First-principles data

Task: estimate the DFT (r2SCAN) result for a random alloy of MgGe0.5Si0.5As2 (I-42d).
Answer: E_mix 0.6 meV per atom, ΔH_mix/[x(1 − x)] 0.010 eV per shared site, crystallographic density Dx 3.88 g/cm^3 and relative volume deviation from Vegard's law 0.0 %

Task: estimate the r2SCAN with HSE06 band edges result for the point defect Ga(Sn) in pyrite-type O2Sn (Pa-3, No. 205) (optimal growth conditions for forming the defect).
Answer: formation energy in the +2 charge state with the Fermi level at the valence band maximum 0.61 eV, formation energy in the +1 charge state with the Fermi level at the valence band maximum 1.49 eV, formation energy in the 0 charge state with the Fermi level at the valence band maximum 2.43 eV and formation energy in the -1 charge state with the Fermi level at the valence band maximum 3.42 eV

Q: What does r2SCAN+rVV10 give for GeP (P-3m1)?
A: The V/N is 20 Å3/atom.
Experimentally, GeP (C2/m) has a volume of 20.75 Å³/atom (90 K, diffraction).

Q: What does DFT (r2SCAN) give for the (010) facet of Ba2CuH6O6 (P21/c, No. 14) (top layer H, then a half layer of O4H2 and BaH)?
A: The magnetic moment within the atomic spheres of the uppermost Cu atoms is 0.64 μ_B.

Q: What does DFT (r2SCAN) give for Tb2Co2I (P63/mmc)?
A: The E_f is -0.6 eV per atom.

Q: What does DFT (r2SCAN) give for the (11-1) facet of monoclinic Ag2CO3 (top layer Ag, then 2 O)?
A: The direction-averaged surface stress (tensile positive) is 0.4 N/m.

Q: What does hybrid DFT (HSE06) give for the point defect O(i) in Sc4In2O9 (scandium indium oxide) (P-3c1, No. 165)?
A: The charge-state transition level (+1/+2) referenced to the VBM is 0.26 eV, the charge-state transition level (+1/+2) under the CBM is 5.16 eV, the charge-state transition level (0/+1) referenced to the VBM is 0.56 eV, the charge-state transition level (0/+1) under the CBM is 4.87 eV, the charge-state transition level (-2/0) referenced to the VBM is 2.99 eV and the charge-state transition level (-2/0) under the CBM is 2.43 eV.

Task: estimate the DFT (r2SCAN) result for the (211) facet of BiCu2O4 (bismuth copper oxide) (I41/a, No. 88) (top layer BiO, then O).
Answer: workfunction 4.7 eV